Calculations on ZnSiO3 in R32 with PBEsol yield a V/N of 9 A^3/atom. In the lab, ZnSiO3 (C2/c) shows a volume of 11.05 Å³/atom (diffraction).

With PBEsol, we obtain for paraelectric LiNbO3 in R-3c a V/N of 11 A^3/atom. When it is measured, the volume is 10.29 Å³/atom (diffraction).

Calculations on YGa₃ in Pm3̄m, no. 221 (under an applied pressure of 10 GPa) with r²SCAN+SOC yield a calculated band gap E_g of 0.0 eV.

Calculations on LiGdOS in P4/nmm, no. 129 (-1% (001) biaxial strain) with PBE yield a V/N of 16 A^3/atom.